Compound & Space group & System & Method & Remark & Result & observed \\
\hline
trigonal Co$_{2}$PbGe$_{2}$ & P$\bar{3}$m1 & - & SCAN+rVV10 & - & cell volume per atom 16 Å³/atom & - \\
cubic TiCo$_{2}$Ga & Fm$\bar{3}$m & - & DFT-LDA & - & cell volume per atom 12 Å³/atom & volume 12.50 Å³/atom (diffraction) \\
stannite-type Cu$_{2}$CdSnTe$_{4}$ & - & uniaxial [100] strain of +0.75% & PET-MAD-S 1.6 (machine-learned potential) & - & strain energy 0.146 meV/atom; uniaxial stress (+ tensile, − compressive) 0.219 GPa & - \\
D019 Mn$_{3}$Ge & - & +2.4% equibiaxial strain in (0001) & DFT (PBEsol) & without LO-TO splitting & highest Γ-point phonon frequency 314 cm^-1 & - \\
ScHOSe & P21/m & - & DFT (PBEsol) & - & hole effective mass (harmonic mean over directions) 0.615 mₑ; Hill shear modulus 29.13 GPa; Hill Young's modulus E$_{H}$ 77.66 GPa; isotropic Poisson ratio (VRH) 0.333; polycrystalline P-wave velocity 5.264 km s⁻¹ & - \\
rhombohedral In$_{3}$GaSe$_{4}$ & R3m & +3% biaxial strain parallel to (0001), zero out-of-plane strain & evGW0@r2SCAN & - & calculated direct gap E$_{g}$,dir 0.787 eV & - \\
A15 vanadium-gallium & - & - & SevenNet-0 (machine-learned potential) & - & cell volume per atom 14 Å³/atom & - \\
orthorhombic Cu$_{2}$SiS$_{2}$Te & Imm2 & - & DFT (r2SCAN) & - & heat of formation -0.4 eV/atom & - \\
orthorhombic Ta$_{2}$NbAsP$_{2}$ & Amm2 & uniaxial [001] strain of -2% & DFT (r2SCAN) & - & lowest Γ-point phonon frequency excluding acoustic modes (imaginary reported as negative) 136.7 cm^-1 & - \\
tetragonal zirconium monotelluride & P4/nmm & - & DFT-LDA & - & lowest Γ-point phonon frequency excluding acoustic modes (imaginary reported as negative) 66.74 cm^-1 & - \\
Ga4BAs5 & I-4 & - & DFT (PBEsol) & - & C13 54.51 GPa; C33 131.0 GPa; C44 65.61 GPa; isotropic Poisson ratio (VRH) 0.230; Vickers hardness (empirical model) 7.894 GPa; polycrystalline P-wave velocity 5.257 km s⁻¹ & - \\
KMg4P3 & R-3m & - & DFT (PBEsol) & - & C13 16.62 GPa; C33 61.75 GPa; C44 26.85 GPa; isotropic Poisson ratio (VRH) 0.222; polycrystalline P-wave velocity 6.231 km s⁻¹; aggregate shear-wave velocity V$_{S}$ 3.724 km s⁻¹ & - \\
rhombohedral In$_{4}$As$_{3}$Sb & R3m & -1.5% equibiaxial strain in (0001) & DFT-LDA & - & lowest Γ-point phonon frequency excluding acoustic modes (imaginary reported as negative) 29.80 cm^-1 & - \\
orthorhombic Sc$_{2}$HfN$_{3}$ & Immm & - & hybrid DFT (HSE06) & without LO-TO splitting & highest Γ-point phonon frequency 581 cm^-1 & - \\
Mg2Zn5S7 & R3m & - & PET-OMat-S (machine-learned potential) & - & C44 23.32 GPa; isotropic Poisson ratio (VRH) 0.308; polycrystalline P-wave velocity 5.505 km s⁻¹; aggregate shear-wave velocity V$_{S}$ 2.900 km s⁻¹; θ$_{D}$ from elastic constants 349.8 K & - \\
CaAg4P2 & Cmmm & -0.8% biaxial strain in the (001) plane & PET-MAD-S 1.6 (machine-learned potential) & - & lowest Γ-point phonon frequency excluding acoustic modes (imaginary reported as negative) 71.74 cm^-1 & - \\
PbCd3Se2S2 & C2 & +3% shear strain between [001] and [010] & DFT (PBEsol) & - & lowest Γ-point phonon frequency excluding acoustic modes (imaginary reported as negative) 33.15 cm^-1; mean high-frequency relative permittivity 7.236; long-wavelength index of refraction (isotropic average) 2.690 & - \\
rhombohedral BaSrPCl & R3m & - & DFT (r2SCAN) & - & static dielectric constant 13 & - \\
triclinic Mg$_{2}$Zn$_{3}$CdSe$_{6}$ & P1 & - & hybrid DFT (HSE06) & - & calculated bandgap energy 2.7 eV & - \\
orthorhombic La$_{2}$CuNi$_{2}$ & Immm & - & DFT (r2SCAN) & - & heat of formation -0.2 eV/atom & - \\
tetragonal In$_{2}$GeTe & I$\bar{4}$2d & -1.6% equibiaxial strain in (001) & PET-MAD-S 1.6 (machine-learned potential) & without LO-TO splitting & highest Γ-point phonon frequency 248 cm^-1 & - \\
monoclinic Sr$_{2}$MnPbTe$_{4}$ & P2/m & - & hybrid DFT (HSE06) & doubtful & electron band mass 0.29 mₑ & - \\
hexagonal MgPdGa & P$\bar{6}$m2 & - & DFT (PBEsol) & - & electronic density of states near the Fermi level (within about 0.2 eV) 0.274 states/eV per atom; Fermi-surface average of v$_{F}$ 9.151 10⁵ m/s; Hill shear modulus 43.09 GPa; Hill Young's modulus E$_{H}$ 113.0 GPa; C11 203.3 GPa; C12 105.6 GPa & - \\
monoclinic Tl$_{3}$TeBr & C2/m & - & PBEsol0 & - & calculated bandgap energy 1.3 eV & - \\